DFT results

CHGNet 0.3.0 (machine-learned potential) predicts that ZrHfTi2O8 [#2] (-2% biaxial strain in the (001) plane) has an average volume per atom of 11.6 A^3/atom.
Tersoff (force field) predicts that ordered Si0.5Ge0.5 [#51] has an average volume per atom of 21.3 A^3/atom.
Experimentally, unstrained BP (F-43m) has a volume of 11.68 Å³/atom (diffraction). PET-OMAD-S (machine-learned potential) gives zinc-blende BP [F-43m] (-3% biaxial strain in the (111) plane) an average volume per atom of 11.0 A^3/atom.
Experiment gives unstrained PbTiO3 (P4mm) a volume of 12.63 Å³/atom (diffraction). PBEsol predicts that tetragonal PTO (+0.8% biaxial strain in the (001) plane) has an average volume per atom of 12.5 A^3/atom.